Q: What does PBE give for Cs2Ni2Cl3I3 (space group Cm, #8)?
A: The lattice parameter a is 13.66 Å, the lattice parameter b is 8.023 Å, the lattice parameter c is 6.413 Å, the mass density is 4.126 g/cc, the average distance from each atom to its closest neighbor is 2.775 Å and the conventional unit cell angle β is 94.59 deg.

Q: What does PBEsol give for Nb4C3 (space group R-3m, #166)?
A: The lattice parameter a is 3.121 Å, the lattice parameter c is 30.41 Å, the mass density is 7.914 g/cc and the average distance from each atom to its closest neighbor is 2.180 Å.
Measurements on it find a = 3.14, c = 30.1 Å (laitakarite type).

Task: estimate the PBE result for PbGe2SiO8 (space group C2, #5) (+1% axial strain in the [100] direction).
Answer: lattice parameter a 7.156 Å, lattice parameter b 7.090 Å, lattice parameter c 7.750 Å, mass density 4.295 g/cc, average distance from each atom to its closest neighbor 1.751 Å and shortest Si nearest-neighbour distance 1.648 Å

Task: estimate the PBE result for Hf3SnO8 (space group Pmm2, #25) (+1% axial strain in the [100] direction).
Answer: lattice parameter a 3.608 Å, lattice parameter b 7.189 Å, lattice parameter c 5.309 Å, mass density 9.432 g/cc, average distance from each atom to its closest neighbor 2.049 Å and shortest Hf nearest-neighbour distance 2.043 Å

Q: What does PBE+D3(BJ) give for CaH2O2 (space group P-3m1, #164) ((0001) plane strained biaxially by +4.5%)?
A: The lattice parameter a is 3.749 Å, the lattice parameter c is 4.640 Å, the mass density is 2.178 g/cc, the average distance from each atom to its closest neighbor is 1.264 Å and the perpendicular strain ε⊥ along the (0001) normal is -2.451 %.
In experiments on unstrained CaH2O2 (P-3m1), the density is 2.23 g/cm³ (298 K). In experiments on unstrained CaH2O2 (portlandite (CdI2 type), P-3m1), a = 3.593, c = 4.909 Å (299 K, X-ray diffraction).

Task: estimate the PBEsol result for gamma-Ni (without spin polarization).
Answer: lattice parameter a 3.456 Å, mass density 9.447 g/cc and average distance from each atom to its closest neighbor 2.444 Å
In the lab, Ni (Fm-3m) shows a density of 8.9 g/cm³ (fibre). In the lab, Ni (cubic, Fm-3m) shows a = 3.52 Å (300 K).

Task: estimate the PBE result for Dy4Co3Ga16 (space group P4/mmm, #123).
Answer: lattice parameter a 6.026 Å and lattice parameter c 11.11 Å

Task: estimate the PBE+U result for Sr2CrAl3O8 (space group P21).
Answer: lattice parameter a 5.254 Å, lattice parameter b 9.009 Å, lattice parameter c 8.444 Å and conventional unit cell angle β 92.10 deg

Task: estimate the PBE result for SrPbTiSnO6 (space group I-4m2, #119).
Answer: lattice parameter a 5.710 Å, lattice parameter c 8.074 Å, mass density 7.032 g/cc and average distance from each atom to its closest neighbor 2.157 Å

Task: estimate the PBEsol result for a free-standing 2D crystal of TaWS4 (+1.5% in-plane uniaxial strain perpendicular to the shortest lattice vector).
Answer: lattice parameter a 3.220 Å, lattice parameter b 5.699 Å, average distance from each atom to its closest neighbor 2.420 Å, thickness excluding van der Waals radii 3.115 Å, shortest W nearest-neighbour distance 2.413 Å and longest W–X distance (X = first-shell neighbor) 2.420 Å

Task: estimate the PBEsol result for As2Te (space group Cmce) (at 6 GPa).
Answer: lattice parameter a 3.968 Å, lattice parameter b 12.12 Å, lattice parameter c 10.57 Å, mass density 7.247 g/cc, average distance from each atom to its closest neighbor 2.588 Å and As-site bond length averaged over the 9 nearest neighbours 3.013 Å

Task: estimate the PBE result for A15 V3Si (space group Pm-3n, #223) ((111) plane strained biaxially by -3%).
Answer: lattice parameter a 4.667 Å, mass density 5.926 g/cc, average distance from each atom to its closest neighbor 2.400 Å, shortest V nearest-neighbour distance 2.335 Å, longest V–X distance (X = first-shell neighbor) 2.979 Å and perpendicular strain ε⊥ along the (111) normal 3.030 %
Measurements on unstrained V3Si (A15, Pm-3n) find a = 4.724 Å. Measurements on unstrained V3Si (Pm-3n) find a density of 5.7 g/cm³ (298 K).

Task: estimate the PBEsol result for GeSiO4 (space group P6_3, #173) (+3% axial strain in the [0001] direction).
Answer: lattice parameter a 5.016 Å, lattice parameter c 9.174 Å, mass density 2.736 g/cc, average distance from each atom to its closest neighbor 1.649 Å, shortest Ge nearest-neighbour distance 1.744 Å and longest Ge–X distance (X = first-shell neighbor) 1.745 Å

Task: estimate the PBE+U result for Ag2MnTiF8 (space group I-4).
Answer: lattice parameter a 5.563 Å and lattice parameter c 10.92 Å

Task: estimate the PBEsol result for Na3Cu5O4 (space group Cm, #8) ((001) plane strained biaxially by -0.8%).
Answer: lattice parameter a 5.682 Å, lattice parameter b 5.993 Å, lattice parameter c 9.624 Å, mass density 4.586 g/cc, average distance from each atom to its closest neighbor 1.938 Å and shortest O nearest-neighbour distance 1.781 Å

Task: estimate the rVV10 result for Pb2Ge2Se3Te3 (space group Cm, #8) ((001) plane strained biaxially by -3%).
Answer: lattice parameter a 19.04 Å, lattice parameter b 4.081 Å, lattice parameter c 7.659 Å, mass density 6.716 g/cc, average distance from each atom to its closest neighbor 2.820 Å and shortest Te nearest-neighbour distance 2.805 Å

Q: What does PBEsol give for ZrMoN2 (space group P-6m2, #187)?
A: The lattice parameter a is 2.976 Å, the lattice parameter c is 5.571 Å, the mass density is 8.362 g/cc, the average distance from each atom to its closest neighbor is 2.176 Å, the shortest Mo nearest-neighbour distance is 2.139 Å and the longest Mo–X distance (X = first-shell neighbor) is 2.139 Å.

Task: estimate the PBEsol result for TaNbCN (space group P3m1, #156) (at a pressure of 5 GPa).
Answer: lattice parameter a 2.993 Å, lattice parameter c 5.417 Å, mass density 11.85 g/cc, average distance from each atom to its closest neighbor 2.187 Å, shortest C nearest-neighbour distance 2.180 Å and longest C–X distance (X = first-shell neighbor) 2.180 Å

Q: What does r2SCAN give for Ge8S3Se5 (space group C2/m, #12)?
A: The lattice parameter a is 13.55 Å, the lattice parameter b is 7.816 Å, the lattice parameter c is 6.782 Å, the mass density is 5.257 g/cc, the average distance from each atom to its closest neighbor is 2.743 Å and the conventional unit cell angle β is 109.4 deg.

Q: What does PBE give for Sr3PBi (space group P-6m2, #187)?
A: The lattice parameter a is 5.119 Å, the lattice parameter c is 9.573 Å, the mass density is 3.844 g/cc and the average distance from each atom to its closest neighbor is 3.072 Å.

Q: What does PBE give for TiTaMo6 (space group P4/mmm) (at 6 GPa)?
A: The lattice parameter a is 4.456 Å, the lattice parameter c is 6.304 Å, the mass density is 10.67 g/cc, the average distance from each atom to its closest neighbor is 2.726 Å, the shortest Ta nearest-neighbour distance is 2.737 Å and the longest Ta–X distance (X = first-shell neighbor) is 2.737 Å.

Q: What does PBE+U give for Eu3Ru6Al2 (space group Im-3m, #229)?
A: The lattice parameter a is 9.336 Å.

Task: estimate the PBEsol result for orthorhombic LiMgN.
Answer: lattice parameter a 7.151 Å, lattice parameter b 3.480 Å, lattice parameter c 4.989 Å, mass density 2.421 g/cc, average distance from each atom to its closest neighbor 2.102 Å and shortest Mg nearest-neighbour distance 2.094 Å
In the lab, it shows a = 7.159, b = 3.507, c = 5.014 Å (powder, on the paper's own axes). In the lab, LiMgN (antifluorite type) shows a density of 2.41 g/cm³.

Q: What does PBEsol give for CdZnF4 (space group Cmmm, #65) (-3% axial strain in the [100] direction)?
A: The lattice parameter a is 6.757 Å, the lattice parameter b is 6.990 Å, the lattice parameter c is 3.377 Å, the mass density is 5.285 g/cc, the average distance from each atom to its closest neighbor is 2.049 Å and the shortest F nearest-neighbour distance is 1.953 Å.

Q: What does PBE give for MgMn2Cu13Sn11 (space group C2, #5)?
A: The lattice parameter a is 12.75 Å, the lattice parameter b is 7.374 Å, the lattice parameter c is 10.36 Å and the conventional unit cell angle β is 90.10 deg.

Q: What does LDA give for TiTa3Co8 (space group P3m1, #156)?
A: The lattice parameter a is 4.642 Å, the lattice parameter c is 7.572 Å, the mass density is 12.48 g/cc, the average distance from each atom to its closest neighbor is 2.438 Å, the shortest Co nearest-neighbour distance is 2.300 Å and the longest Co–X distance (X = first-shell neighbor) is 2.343 Å.

Q: What does PBEsol give for W2TeMoO12 (space group Pmmm, #47) (at a pressure of 4.5 GPa)?
A: The lattice parameter a is 3.774 Å, the lattice parameter b is 7.540 Å, the lattice parameter c is 7.545 Å, the mass density is 6.058 g/cc, the average distance from each atom to its closest neighbor is 1.884 Å and the shortest Te nearest-neighbour distance is 1.886 Å.

Q: What does PBEsol give for AuCuHg2Si2 (space group F222, #22)?
A: The lattice parameter a is 5.309 Å, the lattice parameter b is 8.335 Å, the lattice parameter c is 9.559 Å, the mass density is 11.27 g/cc, the average distance from each atom to its closest neighbor is 2.686 Å and the shortest Au nearest-neighbour distance is 2.654 Å.

Task: estimate the PBE result for ScTaGe4 (space group F222, #22) (+0.8% axial strain in the [100] direction).
Answer: lattice parameter a 5.202 Å, lattice parameter b 8.822 Å, lattice parameter c 9.029 Å, mass density 8.277 g/cc, average distance from each atom to its closest neighbor 2.700 Å and shortest Sc nearest-neighbour distance 2.709 Å

Q: What does PBEsol give for CoCuGeSi (space group Pm) (+1.6% uniaxial strain along [010])?
A: The lattice parameter a is 5.229 Å, the lattice parameter b is 3.440 Å, the lattice parameter c is 5.768 Å, the mass density is 7.143 g/cc, the average distance from each atom to its closest neighbor is 2.311 Å and the shortest Ge nearest-neighbour distance is 2.313 Å.

Task: estimate the PBE result for Co2Ni11In9 (space group C2/m).
Answer: lattice parameter a 10.53 Å, lattice parameter b 8.420 Å, lattice parameter c 9.078 Å and conventional unit cell angle β 125.2 deg

Task: estimate the PBEsol result for ZrVTa2Ti2C6 (space group P3m1) (-1% biaxial strain in the (0001) plane).
Answer: lattice parameter a 3.076 Å, lattice parameter c 15.23 Å, mass density 8.942 g/cc, average distance from each atom to its closest neighbor 2.164 Å, shortest Ti nearest-neighbour distance 2.141 Å and longest Ti–X distance (X = first-shell neighbor) 2.184 Å